formula  symmetry  system  functional  result  measured
brucite-type H2CoO2  -  -  rev-vdW-DF2  N(E) within ~0.2 eV of E_F 0.918 states/eV per atom; electron spin polarization in an energy window around E_F -99.88 %; highest spin moment of any atom 2.612 μ_B  -
monoclinic ordered PtGe0.5Si0.5  P21/m, monoclinic  -1.5% equibiaxial strain in (010)  SevenNet-0 (machine-learned potential)  average volume per atom 16.2 Å3/atom  -
rhombohedral ordered In0.5GaAl0.5O3  R3, rhombohedral  +0.5% equibiaxial strain in (0001)  DFT-PBE  average volume per atom 10.6 Å3/atom  -
delta′-niobium(III) nitride  -  uniaxial strain ∥ [0001]: +2%  PET-OMAD-S (machine-learned potential)  lowest zone-center optical phonon frequency (negative if imaginary) 184.7 cm^-1  -
cubic zirconium(IV) oxide  Fm-3m, cubic  using the CeO2 cell parameters  DFT (LDA)  lowest zone-center optical phonon frequency (negative if imaginary) -122.0 cm^-1  -
TiMo  Pmm2  -  revPBE  computed band-gap energy 0.00 eV  -
orthorhombic Ga2AlP3  Cmc21, orthorhombic  under biaxial strain of +2.4% in the (100) plane, other dimensions fixed  HSE06@PBE  computed band-gap energy 2.13 eV  -
SnBi2Te4  I-4m2  at 4 GPa  DFT-PBE  average volume per atom 32.9 Å3/atom  -
hexagonal AgSn2  P6/mmm, hexagonal  -  DFT-PBEsol  N(E) within ~0.2 eV of E_F 0.421 states/eV per atom; mean Fermi velocity ⟨v_F⟩ 9.588 10⁵ m/s  -
trigonal AgNi  P3m1, trigonal  -  MACE-MPA-0 (machine-learned potential)  single-crystal elastic constant C44 28.40 GPa; Poisson's ratio from the Hill-averaged bulk and shear moduli 0.345; longitudinal acoustic velocity (polycrystalline average) 4.205 km s⁻¹; shear sound speed (polycrystalline) 2.046 km s⁻¹; θ_D from the mean sound velocity 280.1 K  -
rhombohedral CoNiTi2O6  R3, rhombohedral  applied [1-100]–[11-20] shear of +2.25%  MACE-MPA-0 (machine-learned potential)  E_strain 1.278 meV/atom; tangential stress 1.731 GPa  -
zinc telluride  -  -  MS2  average volume per atom 27.8 Å3/atom  volume 28.22 Å³/atom (diffraction)